Calculated properties

Compound  Symmetry  Theory  Average volume per atom [Å3/atom]  observed
Mg3Fe4V6O24  P1  r2SCAN+U  12.6  -
Tl2VF5  P4/mmm  r2SCAN  19.0  -
RbThF5  C2/c  r2SCAN  17.7  -
WRh5  Cmcm  r2SCAN  14.0  -
Cu2Ta2O7  C2/c  r2SCAN+U  13.6  -
CaSc4Rh5  P4/mmm  r2SCAN  17.1  -
BaSrMgWO6  F-43m  HSE06  12.8  -
HfRhZn  Pnma  r2SCAN+rVV10  16.3  -
orthorhombic YF3  Pnma  r2SCAN  12.0  volume = 11.96 Å³/atom (diffraction)
AgV2O6  P-1  r2SCAN  11.6  -
Ba2NdSbO6  R-3  HSE06  15.7  Ba2NdSbO6 (Fm-3m): volume = 15.59 Å³/atom (diffraction)
CrGeO4  I41md  r2SCAN  9.4  -
Sr2GeSe2S2  Ama2  r2SCAN+rVV10  26.7  -
V5Ge3C  P63/mcm  r2SCAN  12.7  -
LiNbO3-type ZnSnO3  R3c  PBEsol  11.3  -
CoRu2S4  R3m  r2SCAN  16.3  -